Crystal  Space group  System  measured  Method  Remark  Result
BeZn5Se6  P3m1, No. 156  -  -  DD-RSH-CAM  -  calculated smallest valence-to-conduction band gap at the same k-point 3.284 eV
NbGa3  I4/mmm, No. 139  +0.8% [001] uniaxial strain  -  r²SCAN  doubtful  electrical resistivity at 300 K 25.3 μΩ-cm
YGe3  Cmcm, No. 63  (010) plane strained biaxially by +1.6%  -  GGA-PBEsol  -  average volume per atom 20.4 Å3/atom
AgGaPH  P3m1, No. 156  -  -  r²SCAN  -  theoretical density 5.420 g cm⁻³; mean NN distance 2.006 Å; unit-cell edge length a 3.713 Å; lattice parameter c 5.376 Å; average distance from the Ag site to its 3 nearest neighbors 2.356 Å
CaAg2SiTe4  I-42m, No. 121  -  -  DFT-LDA  -  calculated electronic band gap 0.87 eV
LaY3In4O12  Pm  -  -  SevenNet-0 (machine-learned potential)  -  average volume per atom 13.7 Å3/atom
HfWRuC  P-6m2, No. 187  -  -  GGA-PBEsol  without LO-TO splitting  highest Γ-point phonon frequency 663 cm⁻¹
B2 TiRu  Pm-3m  -  volume = 14.42 Å³/atom (diffraction)  GGA-PBEsol  -  average volume per atom 14.1 Å3/atom
LaNi2Ga5  Immm, No. 71  -  -  SevenNet-l3i5 (machine-learned potential)  -  modulus of rigidity (Hill average) 23.84 GPa; aggregate Young's modulus Y (VRH) 65.64 GPa; highest Γ-point phonon frequency of the simulation cell 288.6 cm⁻¹; ν_VRH 0.377; v_L (polycrystal) 4.052 km s⁻¹; speed of sound (shear waves, polycrystal) 1.803 km s⁻¹
Zr3PdZn2  P4/mmm, No. 123  -  -  MACE-MPA-0 (machine-learned potential)  -  bulk modulus K 104 GPa
Lu2NiZn  Fm-3m  -  -  GGA-PBEsol  -  min. optical phonon freq. at Γ (imag. as negative) 77.80 cm⁻¹; electronic mean free path ℓ at room temperature 6.725 nm
Cs2PbZn2O4  C2/m  -  -  GGA-PBEsol  -  mean first-shell distance at the O site 2.016 Å
CaCu4P2  R-3m  -  -  MACE-MPA-0 (machine-learned potential)  -  elastic constant C44 36.72 GPa; ν_VRH 0.334; v_L (polycrystal) 5.105 km s⁻¹; speed of sound (shear waves, polycrystal) 2.547 km s⁻¹; Debye temperature (elastic) 345.4 K
LiKMoSe4  I-4, No. 82  -  -  GGA-PBEsol  doubtful  m_h* (harmonic average over directions) 4.238 m0
Li3NbS4  P-43m, No. 215  -  -  r²SCAN  doubtful: two programs disagree under PBEsol  average κ_L at room temperature 2.343 W m⁻¹ K⁻¹; mean phonon thermal conductivity κ_ph at room temperature, excluding phonon-isotope scattering 2.348 W m⁻¹ K⁻¹
Ga2InAsSb2  Imm2  -  -  PET-OMAD-S (machine-learned potential)  -  highest Γ-point phonon frequency of the simulation cell 221.6 cm⁻¹